Calculated properties

SevenNet-l3i5+D3(BJ) (machine-learned potential) gives Pb2SnTiO6 (Pmm2) an energy of formation of -1.9 eV per atom.
PBEsol predicts that Ti$_{3}$MoSi$_{8}$ (#21) has an energy of formation of -0.6 eV per atom.
PW91 predicts that InGa2N2As (P3m1) has an energy of formation of 0.0 eV per atom.
LDA predicts that ZrTe$_{2}$ (#205) has an energy of formation of -0.6 eV per atom. Measurements on ZrTe2 (P-3m1) find a formation enthalpy of -294.1 kJ/mol (powder, 298.15 K, fluorine combustion calorimetry).
r2SCAN predicts that Ba$_{2}$Zr$_{2}$Hf$_{3}$O$_{12}$ (#148) (remark: doubtful: it includes the strain energy of another functional's geometry) has an energy of formation of -3.7 eV per atom.
PET-OMat-S (machine-learned potential) predicts that 27R-SiC (#160) has an energy of formation of -0.3 eV per atom. Measurements on SiC (β, cubic, F-43m) find a formation enthalpy of -65.3 kJ/mol (298 K).
PET-OMAD-S (machine-learned potential) gives Cd4Zn2S3Se3 (P3m1) an energy of formation of -0.6 eV per atom.
optB86b-vdW gives HfMoCN (#156) (remark: doubtful: it includes the strain energy of another functional's geometry) an energy of formation of -0.6 eV per atom.
PET-MAD-S 1.6+D3(BJ) (machine-learned potential) predicts that ZnGeN$_{2}$ (#14) has an energy of formation of -0.3 eV per atom.
r2SCAN gives HSbTe$_{3}$ (#148) (remark: doubtful: it includes the strain energy of another functional's geometry) an energy of formation of 0.3 eV per atom.
LDA predicts that InBN$_{2}$ (#156) (remark: doubtful: it includes the strain energy of another functional's geometry) has an energy of formation of -0.1 eV per atom.
PBEsol gives V4HCl (P-1) (remark: doubtful: it includes the strain energy of another functional's geometry) an energy of formation of 0.0 eV per atom.
PBEsol predicts that GeZnSn$_{2}$O$_{6}$ (#146) has an energy of formation of -1.5 eV per atom.
SevenNet-0+D3(BJ) (machine-learned potential) predicts that LuScSi$_{2}$O$_{7}$ (#5) has an energy of formation of -3.3 eV per atom.
PBE+D3(BJ) gives VW$_{2}$MoSe$_{8}$ (#156) an energy of formation of -0.6 eV per atom.
PET-OMat-S (machine-learned potential) predicts that Au$_{3}$In$_{4}$Sn$_{2}$ (#156) has an energy of formation of -0.2 eV per atom.
LDA predicts that AlB$_{3}$N$_{4}$ (#25) (remark: doubtful: it includes the strain energy of another functional's geometry) has an energy of formation of -1.1 eV per atom.
PBE+D3 predicts that Cd4SbB3O10 (Cm) has an energy of formation of -1.7 eV per atom.
PBEsol gives SnGe$_{3}$S$_{4}$ (#12) an energy of formation of -0.3 eV per atom.
r2SCAN gives beta-MnO$_{2}$ (remark: not the ground state; doubtful: it includes the strain energy of another functional's geometry) an energy of formation of -2.0 eV per atom. Measurements on MnO2 (P42/mnm) find a formation enthalpy of -520 kJ/mol (298 K, Kubaschewski thermochemical tables).
PBE gives Lu$_{2}$Ni$_{3}$Si$_{5}$ (#72) an energy of formation of -0.8 eV per atom.
r²SCAN+rVV10 predicts that Cd$_{2}$HgSeTe$_{2}$ (#156) (remark: doubtful: it includes the strain energy of another functional's geometry) has an energy of formation of -0.4 eV per atom.
PET-OMat-S (machine-learned potential) predicts that PtCuAl (#74) has an energy of formation of -0.4 eV per atom.
LDA predicts that YInAlN$_{3}$ (#44) (remark: doubtful: it includes the strain energy of another functional's geometry) has an energy of formation of -1.1 eV per atom.
PBEsol predicts that TlAlF$_{4}$ (#140) has an energy of formation of -3.0 eV per atom.
LDA predicts that Zr$_{6}$NiTe$_{2}$ (#189) has an energy of formation of -0.7 eV per atom.
PBE gives SnSiO4 (C2/m) (remark: doubtful: it includes the strain energy of another functional's geometry) an energy of formation of -2.0 eV per atom.
r2SCAN gives ScSbO$_{4}$ (#82) an energy of formation of -2.2 eV per atom.
PBEsol predicts that LiAlS$_{2}$ (#156) has an energy of formation of -1.1 eV per atom.
PBE predicts that Pb$_{2}$ZrSnSe$_{6}$ (#8) (remark: doubtful: it relaxed to a cell whose proportions differ from the given one's by over 8%) has an energy of formation of -0.6 eV per atom.
LDA gives AgIn$_{2}$ (#225) an energy of formation of -0.1 eV per atom.
r2SCAN predicts that GeBi$_{2}$Sb$_{2}$S$_{7}$ (#156) (remark: doubtful: it includes the strain energy of another functional's geometry) has an energy of formation of -0.3 eV per atom.